Nb2 Ni1 Se6 (No. 12); rVV10; cell volume per atom 22.5 Å3/atom
Se3 Zr2 (No. 148); PBEsol; calculated band gap 0.00 eV
C4 Cl3 Co1 O4 Si1 (No. 146); CHGNet 0.3.0+D3(BJ) (machine-learned potential); cell volume per atom 18.8 Å3/atom
SrSnO3 (strontium stannate) (No. 74), at 10 GPa; WC; cell volume per atom 12.8 Å3/atom [experimental value: SrSnO3 (Pnma) at ambient pressure: volume 13.13 Å³/atom (diffraction)]
Al4 Co1 Ir2 (No. 123); MACE-MPA-0 (machine-learned potential) (remark: without LO-TO splitting); highest phonon wavenumber at q = 0 (without LO–TO splitting) 364 cm⁻¹
Fe1 H6 Li1 Na2 (No. 225); PET-OMat-S (machine-learned potential); softest optical mode frequency at q = 0 (negative if unstable) 155.8 cm⁻¹
AuAgSi4P4 (P2/c); PET-OMat-S (machine-learned potential) (remark: without LO-TO splitting); highest phonon wavenumber at q = 0 (without LO–TO splitting) 479 cm⁻¹
As2 Cs1 Mg4 Sb1 (No. 123), (100) plane strained biaxially by +2%; DSH; calculated band gap 1.74 eV
CoPtPdNi5 (P4/mmm), -1% uniaxial strain along [110]; PBEsol; magnetic moment 0.70 μ_B/atom
Ag1 Au1 Mo16 (No. 12); PBEsol; Debye temperature ΘD from the average sound velocity 338.2 K
C7H3ClN2O2 (No. 2), (001) plane strained biaxially by +1.5%; rVV10; cell volume per atom 12.3 Å3/atom [experimental value: unstrained C7H3ClN2O2 (P-1): volume 12.91 Å³/atom (294 K, diffraction)]
HfTi2GeO8 (Cmmm); DD-PBE0; calculated minimum direct band gap 3.345 eV
F3 Na1 Ta1 (No. 74); N12 (remark: doubtful: the cells may be in different spin or electronic states, so their differences needn't come from the stated change); formation energy from the elements -1.95 eV/atom
Al4 Co5 Fe1 (No. 123), at 15 GPa; r2SCAN; magnetic moment 0.55 μ_B/atom
Fe1 Nb6 Pd1 (No. 200); BEEF-vdW; Poisson's ratio (Voigt–Reuss–Hill average) 0.319; longitudinal wave speed cL in a polycrystal 5.754 km s⁻¹; isotropic aggregate VS 2.967 km s⁻¹; Debye temperature ΘD from the average sound velocity 384.7 K
Cd2Pb2SSe2Te (Amm2); B1WC; calculated minimum direct band gap 1.740 eV